Computed values

## Ta2TiC3 [P4/nmm, No. 129]
r²SCAN+SOC results
average volume per atom: 10.8 Å^3/atom

## ordered Sn0.25Si0.75 [P3m1, No. 156], (0001) plane strained biaxially by +0.75%
GFN1-xTB (tight binding) results
average volume per atom: 24.4 Å^3/atom

## CuAgSiSe3 [P21]
PBEsol results
longitudinal sound speed in the polycrystalline material: 4.173 km/s
aggregate shear-wave velocity VS: 1.998 km/s
elastic-constant Debye temperature TD: 238.6 K

## SrAgAl2Si [Imm2, No. 44]
LDA results
density of states N(E) averaged over approximately EF ± 0.4 eV: 0.236 states/eV per atom

## MoPd [Pmma, No. 51]
r2SCAN results
density of states N(E) averaged over approximately EF ± 0.2 eV: 0.769 states/eV per atom
mean Fermi speed: 3.938 10⁵ m/s

## Ta2WB6 [R-3m, No. 166]
HSE06 results
K0: 317 GPa

## BaSr3O4 [Pm-3m], at 6 GPa
PBEsol results
remark: without LO-TO splitting
highest phonon wavenumber at q = 0 (without LO–TO splitting): 316 cm^-1

## HgZnSTe [I2_12_12_1, No. 24], +0.75% axial strain in the [001] direction
PBEsol results
remark: without LO-TO splitting
highest phonon wavenumber at q = 0 (without LO–TO splitting): 294 cm^-1

## Mg2PdAg [P4/mmm]
r2SCAN results
remark: doubtful
density of states N(E) averaged over approximately EF ± 0.2 eV: 0.326 states/eV per atom
mean Fermi speed: 9.336 10⁵ m/s

## Co2B [I4/mcm, No. 140], biaxially strained by +1.6% in the (001) plane, cell otherwise fixed
LDA results
magnetic moment per atom: 0.59 Bohr magnetons per atom
lab value: unstrained Co2B (I4/mcm): saturation moment per atom 0.5222 μB (single crystal, easy-axis spontaneous magnetization from Arrott-Belov plots)

## Cu3Au-type Mn3Ge, -2.4% axial strain in the [001] direction
r2SCAN results
mass density: 7.348 g/cc
average nearest-neighbor distance: 2.654 Å
min. Mn–1NN distance: 2.654 Å
maximum distance from Mn to its first-shell neighbors: 2.695 Å
average strain perpendicular to the loading direction: 0.760 %

## Sc2InGaN4 [R-3m]
MS1 results
formation energy: -0.88 eV atom⁻¹

## TaGaF6 [Fm-3m, No. 225]
PBEsol results
computed minimum direct band gap: 3.841 eV

## ordered Ge0.125Si0.875 [P-4m2, No. 115], -1.5% axial strain in the [001] direction
HSEsol results
computed minimum direct band gap: 0.968 eV

## CdZn4S3Te2 [R3m, No. 160]
PBEsol results
remark: without LO-TO splitting
highest phonon wavenumber at q = 0 (without LO–TO splitting): 329 cm^-1

## La2C2N4ClF [Pm, No. 6]
PBEsol results
K0: 80 GPa

## Zr2AuAl3 [R-3m, No. 166]
EAM (force field) results
wavenumber of the lowest-lying optical phonon at the Brillouin zone centre (negative if imaginary): 60.99 cm^-1

## PbCdBr2I2 [C2/m, No. 12]
HSE06+D3(BJ) results
average volume per atom: 34.2 Å^3/atom

## Ba2FeO2F2 [I4/mmm, No. 139]
PBEsol results
stiffness matrix element C13: 63.01 GPa
stiffness matrix element C33: 149.4 GPa
stiffness matrix element C44: 41.31 GPa
largest atomic spin magnetic moment: 2.817 μB
Poisson's ratio νH in the Hill approximation: 0.286
longitudinal sound speed in the polycrystalline material: 4.764 km/s

## LiNbO3-type ZnSnO3 [R3c]
r²SCAN+D3(BJ)-ATM results
remark: without LO-TO splitting
highest phonon wavenumber at q = 0 (without LO–TO splitting): 706 cm^-1

## SrCaCd2Sn2 [P3m1]
PBEsol results
wavenumber of the lowest-lying optical phonon at the Brillouin zone centre (negative if imaginary): 71.90 cm^-1

## ScZrZn4Ga2 [P-6m2, No. 187]
PBEsol results
formation energy: -0.26 eV atom⁻¹

## AlNbO4 [Cmmm, No. 65]
PBEsol results
wavenumber of the lowest-lying optical phonon at the Brillouin zone centre (negative if imaginary): -50.60 cm^-1
ε∞ (isotropic average): 5.165
mean long-wavelength refractive index: 2.273

## Zr3FeO [Pm-3m, No. 221]
BLYP results
remark: not the ground state; doubtful: it includes the strain energy of another functional's geometry
formation energy: -0.98 eV atom⁻¹

## YN [P6_3/mmc, No. 194], +4.5% shear deformation between [1-100] and [11-20]
PBEsol on HSE06 bands + spin-orbit coupling results
one-third of the trace of the electron mobility tensor at room temperature: 160.3 cm²/(V s)
direction-averaged hole drift mobility at room temperature: 136.9 cm²/(V s)
lab value: YN (Fm-3m): electron mobility 10.4 cm²/(V s) (film, 7.7e+19 carriers per cm³, 298 K, Hall mobility)

## TiPtS2Se2 [P-3m1, No. 164], 6 GPa
LDA results
average volume per atom: 17.0 Å^3/atom

## Ba2IrO4 [I4/mmm], +3.6% shear strain between [100] and [001]
PET-OMat-S (machine-learned potential) results
remark: without LO-TO splitting
highest phonon wavenumber at q = 0 (without LO–TO splitting): 526 cm^-1

## RbCsZnO2 [I4mm]
HSE06 results
remark: doubtful
mh* (harmonic average over directions): 1.964 m0

## BaLa2Ag3 [P4/mmm, No. 123]
PET-OMat-S (machine-learned potential) results
remark: without LO-TO splitting
highest phonon wavenumber at q = 0 (without LO–TO splitting): 95 cm^-1

## body-centered cubic Al
HSEsol results
density of states N(E) averaged over approximately EF ± 0.2 eV: 0.363 states/eV per atom

## Fe2Co2Al [R-3m]
r2SCAN results
magnetic moment per atom: 1.70 Bohr magnetons per atom

## ZrHfRu [I4mm, No. 107]
PBEsol results
electrical resistivity at 300 K: 24.3 uOhm cm